{"compound": "Hf3ZnC2Bi", "space_group": "P2/m", "method": "r²SCAN", "mean atomic volume [Å³/atom]": 17.0}
{"compound": "BaYAgS3", "space_group": "Cmcm", "method": "r2SCAN+rVV10", "formation enthalpy [eV/atom]": -1.93}
{"compound": "Tl4RhRu3O14", "space_group": "Pmna", "method": "r²SCAN", "calculated band gap [eV]": 0.00}
{"compound": "NaAgMgZnGa2S6", "space_group": "C2", "method": "HSE06", "formation enthalpy [eV/atom]": -0.95}
{"compound": "Li2TaNbO4", "space_group": "Amm2", "method": "r2SCAN+rVV10", "calculated density [g/cc]": 7.76, "energy relative to competing phases [meV/atom]": -4, "crystal binding energy relative to isolated atoms [eV/atom]": 6.37}
{"compound": "NiFe2Si2O8", "space_group": "P2_1/c", "method": "r2SCAN+U", "shear modulus [GPa]": 73, "Young's modulus of elasticity [GPa]": 185}
{"compound": "SrHf7N8", "space_group": "Fm-3m", "method": "r²SCAN", "shear modulus [GPa]": 169, "Young's modulus of elasticity [GPa]": 415}
{"compound": "YSi3", "space_group": "Cmcm", "method": "r2SCAN+rVV10", "mean atomic volume [Å³/atom]": 18.9}
{"compound": "Zn3BeTe4", "space_group": "Pmn21", "system": "N on Te's site", "method": "a hydrogen-like model (on r2SCAN+rVV10's band mass)", "remark": "a hydrogen-like estimate", "acceptor ionization energy [eV]": 0.06, "deepest defect energy level (above the VBM or below the CBM, whichever is closer) [eV]": 0.06}
{"compound": "Lu5Ir4Ge10", "space_group": "P4/mbm", "method": "r²SCAN", "shear modulus [GPa]": 56, "Young's modulus of elasticity [GPa]": 147}
{"compound": "titanium monotelluride", "space_group": "P6_3/mmc", "method": "r²SCAN", "shear modulus [GPa]": 44, "Young's modulus of elasticity [GPa]": 107}
{"compound": "sodium cuprate(III)", "space_group": "C2/m", "method": "r2SCAN+U", "mean atomic volume [Å³/atom]": 11.3, "measured": "volume = 11.45 Å³/atom (diffraction)"}
{"compound": "Ta7Nb2Au4C6", "space_group": "P2/m", "system": "(001) surface", "method": "r²SCAN", "adsorption energy of the undissociated H2O molecule with the r²SCAN meta-GGA [eV]": -0.25}
{"compound": "EuMgIn11Al3F24", "space_group": "Cmmm", "method": "HSEsol", "calculated band gap [eV]": 1.93}
{"compound": "Ag3CrF6", "space_group": "R-3c", "method": "PBE0", "mean atomic volume [Å³/atom]": 15.3}
{"compound": "Zr5Al13Ge2", "space_group": "I4/m", "method": "r²SCAN", "net spin moment [μB/atom]": 0.00}
{"compound": "thallium metaborate", "space_group": "P4_1", "method": "r2SCAN+rVV10", "shear modulus [GPa]": 16, "Young's modulus of elasticity [GPa]": 40}
{"compound": "U3As5S", "space_group": "Pmmn", "system": "(001) surface", "method": "RPBE", "H adsorption energy (RPBE) [eV]": 0.29, "*OH adsorption energy ΔE from RPBE [eV]": -0.45, "RPBE adsorption energy difference ΔE_H − ΔE_OH [eV]": 0.74}
{"compound": "Ga3AlO6", "space_group": "Pna2_1", "method": "r2SCAN+rVV10", "electron DOS mass [m_e]": 0.31, "valence-band DOS effective mass [m_e]": 12.68, "smallest splitting between the lowest and next conduction bands near the conduction band minimum [eV]": 1.98, "smallest principal value of the conduction-band effective mass tensor [m_e]": 0.31, "CB to CB+1 separation ΔE at the CBM k-point [eV]": 2.20, "lowest hole effective mass in any crystal direction [m_e]": 6.75}
{"compound": "CdZnIn4Se4S4", "space_group": "P-4", "system": "(110) surface", "method": "r2SCAN+rVV10", "surface energy γ [J m⁻²]": 0.71}
{"compound": "Na2FeAlO4", "space_group": "Pc", "system": "(110) surface", "method": "r2SCAN+U", "remark": "may be polar", "surface energy γ [J m⁻²]": 1.22}
{"compound": "AgInSnSe2S2", "space_group": "Imma", "system": "(001) surface", "method": "r²SCAN", "surface energy γ [J m⁻²]": 0.39}
{"compound": "YHfPt6", "space_group": "R-3m", "system": "(0001) surface", "method": "the study of adsorption in HSE06 (starting from r2SCAN's structures)", "hybrid-DFT (HSE06) adsorption energy for *O [eV]": 0.74}
{"compound": "In4SnBi2Te", "space_group": "I-42m", "method": "r2SCAN+rVV10", "mean atomic volume [Å³/atom]": 36.9}